Calculated properties

Zr3S4Te2 (space group P-3m1) was studied in r2SCAN+rVV10 (remark: without LO-TO splitting), where its highest Γ-point phonon frequency equals 322 cm⁻¹.
V4SiTe8 (space group F-43m) was studied in PET-OMat-S (machine-learned potential), where its volume equals 25.5 A^3/atom.
CaPdN (space group P42/mmc) was studied in PBEsol+DMFT, where its largest paramagnetic-state d-shell local moment at long times equals 0.047 μB, its maximum equal-time d-shell moment equals 0.826 μB and its quasiparticle mass renormalization equals 1.056.
Within r2SCAN+D3(BJ), B2 MgLa (space group Pm-3m) is found to have a density of states within about 0.2 eV of the Fermi energy of 0.994 states/eV per atom, a ⟨v_F⟩ of 3.702 10⁵ m/s, a free-carrier plasma energy averaged over all directions of 3.731 eV and a direction-averaged ρλ of 15.40 10⁻¹⁶ Ω m².
NbBS (space group R-3m) was studied in PBEsol+DMFT, where its largest paramagnetic-state d-shell local moment at long times equals 0.036 μB, its maximum equal-time d-shell moment equals 1.675 μB and its quasiparticle mass renormalization equals 1.061.
Within r²SCAN, MgLaNO (space group Pmc21) is found to have a volume of 16.4 A^3/atom.
Within HSE06, Ca5As5P3 (space group Cm) (remark: doubtful: it includes the strain energy of another functional's geometry) is found to have a ΔE_mix vs. C2/m Ca5P8 and C2/m Ca5As8 of -14.68 meV per atom.
Within GGA-PBEsol, corundum-type gallium oxide (uniaxially strained by +4.5% along [1-100]) is found to have a lowest Γ-point phonon frequency excluding acoustic modes (imaginary reported as negative) of 139.4 cm⁻¹, a direction-averaged optical dielectric constant of 4.544 and a long-wavelength index of refraction (isotropic average) of 2.132. Measurements on Ga2O3 (R-3c) find a refractive index of 2.01 (film, 269 nm, at 633 nm, spectroscopic ellipsometry). Measurements on unstrained Ga2O3 (α, corundum, R-3c) find an electronic permittivity of 3.69.
C54 TiGe2 (space group Fddd) (+0.5% biaxial strain in the (001) plane) was studied in r²SCAN, where its lattice parameter a equals 5.071 Å, its length of lattice vector b equals 8.668 Å, its cell length c equals 8.715 Å, its ρ_calc equals 6.698 g/cm^3, its mean NN distance equals 2.616 Å and its shortest bond length from Ge to its first coordination sphere equals 2.616 Å. Experimentally, TiGe2 (Fddd) has a = 8.611, b = 5.031, c = 8.789 Å (powder XRD, on the paper's own axes). Experimentally, unstrained TiGe2 (TiSi2 type, Fddd) has a density of 6.69 g/cm³ (X-ray).
TiAuIn2 (space group P4/mmm) was studied in HSE06, where its lowest Γ-point phonon frequency excluding acoustic modes (imaginary reported as negative) equals 55.65 cm⁻¹.
Within SCAN, NaCuS (space group P63/mmc) is found to have a volume of 17.4 A^3/atom.
Within SOGGA11, Mg2HfIn (space group P4/mmm) is found to have a volume of 22.5 A^3/atom.
Within HSE06, PdAg (space group P-6m2) is found to have a density of states within about 0.2 eV of the Fermi energy of 0.311 states/eV per atom and a ⟨v_F⟩ of 10.97 10⁵ m/s.
RbCO3 (space group R-3c) was studied in OFR2 (remark: doubtful: the average over energy may be far from the value at the Fermi level itself, and can even change the other way), where its density of states within about 0.2 eV of the Fermi energy equals 1.103 states/eV per atom.
SrLaAu2P2 (space group P-3m1) (fixed SrLaPt2P2 cell) was studied in r²SCAN, where its lowest Γ-point phonon frequency excluding acoustic modes (imaginary reported as negative) equals 56.87 cm⁻¹.
Ta2Sn2S7Se (space group P3m1) (uniaxially strained by -0.75% along [11-20]) was studied in rVV10, where its density of states within about 0.4 eV of the Fermi energy equals 0.344 states/eV per atom, its strain energy per atom equals 0.425 meV per atom and its longitudinal stress in uniaxial tension (+) or compression (−) equals -0.884 GPa.
MnNiPdO6 (space group P312) was studied in GGA-PBEsol, where its net magnetization equals 0.33 μ_B/atom.
cadmium tin phosphide chalcopyrite was studied in r²SCAN, where its ρ_calc equals 4.769 g/cm^3, its mean NN distance equals 2.536 Å, its lattice parameter a equals 5.933 Å, its cell length c equals 11.60 Å and its ⟨d⟩ from the Cd site to its 4 NNs equals 2.578 Å. In experiments on it, the density is 4.86 g/cm³ (chalcopyrite, from lattice constants) and a = 5.9, c = 11.513 Å (X-ray diffraction).
Within r²SCAN, SrSnSe2 (space group Cm) is found to have a volume of 30.1 A^3/atom.
WTi5C6 (space group P-6m2) was studied in GGA-PBEsol, where its ρ_calc equals 6.560 g/cm^3, its mean NN distance equals 2.168 Å, its lattice parameter a equals 2.977 Å, its cell length c equals 16.33 Å and its ⟨d⟩ from the Ti site to its 6 NNs equals 2.197 Å.
Cu2GeSTe2 (space group Imm2) (+1.5% uniaxial strain along [001]) was studied in GGA-PBEsol, where its density of states within about 0.2 eV of the Fermi energy equals 0.262 states/eV per atom, its strain energy per atom equals 0.520 meV per atom and its longitudinal stress in uniaxial tension (+) or compression (−) equals 0.502 GPa.
Within r2SCAN+D3(BJ), HfZr2S2Se4 (space group P3m1) (+1.5% biaxial strain parallel to (0001), zero out-of-plane strain) is found to have a lowest Γ-point phonon frequency excluding acoustic modes (imaginary reported as negative) of 18.60 cm⁻¹.
Within HSE12s+SOC, Ba2CoAgC (space group P4/mmm) (remark: doubtful: the cells may be in different spin or electronic states, so their differences needn't come from the stated change) is found to have a density of states within about 0.2 eV of the Fermi energy of 0.399 states/eV per atom.
Within SCAN, Fr4ZnP2 (space group R-3m) is found to have an electron effective mass m* of 0.23 mₑ.
Within HSE06, Be3MgSeTe3 (space group R3m) (uniaxially strained by -0.8% along [0001]) is found to have a volume of 23.4 A^3/atom.
Within rMS-RPBEl, Au2Zn3 (space group R-3m) (on the lattice of Pd2Zn3) is found to have a density of states within about 0.2 eV of the Fermi energy of 0.213 states/eV per atom.
BeCdGeS3O (space group P1) (ε_biax = -1% in the (010) plane) was studied in r²SCAN (remark: without LO-TO splitting), where its highest Γ-point phonon frequency equals 813 cm⁻¹.
LaAu3Cu2 (space group P6/mmm) was studied in LDA (remark: doubtful: it includes the strain energy of another functional's geometry), where its formation energy per atom equals -0.35 eV atom⁻¹.
SrIn2 (space group Imma) was studied in HSE06, where its computed band gap equals 0.00 eV.
Within r2SCAN+D3(BJ), TiTa2W3N6 (space group P3m1) is found to have a volume of 10.2 A^3/atom.
Sc2MnAgC (space group P4/mmm) (uniaxially strained by +1.5% along [001]) was studied in r²SCAN, where its computed band gap equals 0.00 eV.
Within optPBE-vdW, SrLa2Te2F4 (space group I4/mmm) (remark: without LO-TO splitting) is found to have a highest Γ-point phonon frequency of 348 cm⁻¹.